Compound & Symmetry & Case & Method & Remark & Volume [Å^3/atom] & measured \\
\hline
zinc-blende GaP & F$\bar{4}$3m, no. 216 & - & DFT-LDA & - & 20 & volume 20.24 Å³/atom (diffraction) \\
In$_2$BAs$_2$Sb & I$\bar{4}$m2, no. 119 & - & MACE-MPA-0 (machine-learned potential) & doubtful: it relaxed to a cell whose proportions differ from the given one's by over 8% & 25 & - \\
wurtzite ZnS & - & - & PET-OMAD-S (machine-learned potential) & - & 19 & volume 19.81 Å³/atom (diffraction) \\
TaTiC$_2$ & P4/mmm, no. 123 & 1 + 1 superlattice & SevenNet-0 (machine-learned potential) & - & 11 & - \\
Heusler HfNi$_2$Al & - & - & GGA-PBEsol & - & 14 & - \\
SrLiP & P6$_3$/mmc, no. 194 & - & GGA-PBEsol & - & 22 & - \\
Mo & Im-3m & - & GGA-PBE & - & 16 & volume 15.58 Å³/atom (diffraction) \\
NaYS$_2$ & R$\bar{3}$m, no. 166 & - & GGA-PBEsol & - & 22 & volume 22.49 Å³/atom (302 K, diffraction) \\